Computed values

Formula & Symmetry & Case & Method & Remark & Result & experiment \\
\hline
Al3NSb2 & P3m1 & - & r2SCAN & - & atomic volume 23 Å3/atom & - \\
tetragonal ordered HgS0.5Se0.5 & P-4m2 & - & revPBE & - & wavenumber of the lowest-lying optical phonon at the Brillouin zone centre (negative if imaginary) 20.96 cm-1 & - \\
orthorhombic ordered In0.5Ga0.5Te & I222 & ε_biax = +1.2% in the (001) plane & PET-MAD-S 1.6 (machine-learned potential) & - & strain energy Es 1.253 meV atom⁻¹; direction-averaged in-plane stress σip (positive for tension) 0.535 GPa & - \\
monoclinic manganese(II) chloride (MnCl2) & C2/m & (001) in-plane biaxial strain of -3.6%, no out-of-plane cell relaxation & rVV10 & - & largest atomic spin magnetic moment 4.291 Bohr magnetons; strain energy Es 16.73 meV atom⁻¹; direction-averaged in-plane stress σip (positive for tension) -3.540 GPa & - \\
tetragonal Ni6SiTe2 & I4mm & - & PET-OMat-S (machine-learned potential) & - & C44 57.39 GPa; VRH Poisson's ratio 0.335; longitudinal sound velocity vl (polycrystalline) 4.637 km s⁻¹; polycrystalline transverse sound velocity 2.308 km s⁻¹; θD^el 317.1 K & - \\
monoclinic Zn2Hg4Se3Te3 & Pm & ε_biax = +3% in the (100) plane & Stillinger-Weber (force field) & - & atomic volume 30 Å3/atom & - \\
hexagonal ReTaS4 & P-6m2 & - & PBE+D3(BJ) & - & E_f -0.8 eV/atom & - \\
orthorhombic NiPdSi2 & Pmn21 & - & PBE & - & E_f -0.5 eV/atom & - \\
trigonal ZnHg2MgS4 & P3m1 & - & PBEsol & - & E_f -0.6 eV/atom & - \\
trigonal Te & P3121 & +2% uniaxial strain along [11-20] & PBE+D3(BJ) & - & atomic volume 32 Å3/atom & unstrained Te (P3221): volume 33.77 Å³/atom (diffraction) \\
tetragonal VTaO5 & I4mm & - & PBEsol & doubtful: it includes the strain energy of another functional's geometry & E_f -2.5 eV/atom & - \\
rhombohedral Ta8C5 & R-3m & -1.5% strain applied along the [0001] axis & PBE & - & cell length a 6.280 angstrom; lattice constant c 15.02 angstrom; mass density 14.64 g cm⁻³; average nearest-neighbor distance 2.186 angstrom; shortest bond length from C to its first coordination sphere 2.180 angstrom; longest C bond length in the first coordination shell 2.206 angstrom & - \\
cubic perovskite KMgF3 & Pm-3m & - & LDA & - & atomic volume 12 Å3/atom & volume 12.67 Å³/atom (diffraction) \\
2H-CuGaO2 & P63/mmc & - & PBE & - & atomic volume 11 Å3/atom & CuGaO2 (R-3m): volume 11.32 Å³/atom (diffraction) \\
rhombohedral Al2Pt4CoMn & R-3m & pressurized to 15 GPa & LDA & - & total magnetic moment per atom 0.7 μB per atom & - \\
NiCo2S4 & Fd-3m & -2.4% biaxial strain in the (110) plane & PET-OMat-S (machine-learned potential) & - & atomic volume 14 Å3/atom & - \\